Computed values

DFT (r2SCAN) predicts that Zr₆FeAl₂ (space group P6̄2m) has a K_0 of 101 GPa.

DFT (r2SCAN) predicts that Nd(OH)₂Br (space group P2₁/m) has a K_0 of 56 GPa.

r2SCAN+rVV10 gives BiAsSe (space group Pnma) a K_0 of 35 GPa.

r2SCAN+rVV10 predicts that antimony selenide (Sb₂Se₃) (space group P2₁/c) has a K_0 of 20 GPa. Experiment gives Sb2Se3 (Pnma) a bulk modulus of 32.7 GPa (powder, pressure-volume equation of state).

DFT (r2SCAN) predicts that Y₂IrGe (space group Amm2) has a K_0 of 101 GPa.

DFT (r2SCAN) predicts that HfTaGe (space group Pnma) has a K_0 of 172 GPa.

DFT (r2SCAN) predicts that La₁₂Y₁₁BiO₂₄(O₂)₁₂ (space group Cm) has a K_0 of 139 GPa.

DFT (r2SCAN) gives SrMg₂Rh (space group Cmcm) a K_0 of 41 GPa.

DFT (r2SCAN) predicts that Hf₂TlN (space group P6₃/mmc) has a K_0 of 152 GPa.

DFT (r2SCAN) gives MnAl2 (space group P4/mmm) a K_0 of 92 GPa.

r2SCAN+rVV10 gives Ba2NCl (space group R-3m) a K_0 of 47 GPa.

DFT (r2SCAN) gives V12IrGe3 (space group Pmmm) a K_0 of 211 GPa.

DFT-PBEsol predicts that Sc₃As₂Se (space group Immm) has a K_0 of 92 GPa.

DFT (r2SCAN) gives Bi₈CoSi₇O₂₈ (space group P1) a K_0 of 69 GPa.

r2SCAN+rVV10 gives vanadium(III) oxychloride (VOCl) (space group Pmmn) a K_0 of 44 GPa.

DFT (r2SCAN) gives Hf₇TiO₁₆ (space group P1̄) a K_0 of 203 GPa.

DFT (r2SCAN) predicts that Ba₃In₂Sn₂ (space group Immm) has a K_0 of 32 GPa.

r2SCAN+rVV10 predicts that Y₅Fe₂Te₂ (space group Cmcm) has a K_0 of 63 GPa.

r2SCAN+rVV10 gives Cr₈Ru (space group I4/mmm) a K_0 of 137 GPa.

r2SCAN+rVV10 predicts that PbGe(BO₃)₂ (space group R3̄) has a K_0 of 141 GPa.

r2SCAN+rVV10 predicts that Sc₃GeTe₂ (space group P3̄m1) has a K_0 of 71 GPa.

r2SCAN+rVV10 gives kesterite-type Cu₂HgSnSe₄ a K_0 of 63 GPa.

r2SCAN+rVV10 predicts that GeS2 (space group P21/c) has a K_0 of 17 GPa. In the lab, GeS2 (amorphous) shows a bulk modulus of 13.5 GPa.

r2SCAN+rVV10 gives SrSn₂P₂ (space group R3̄m) a K_0 of 51 GPa.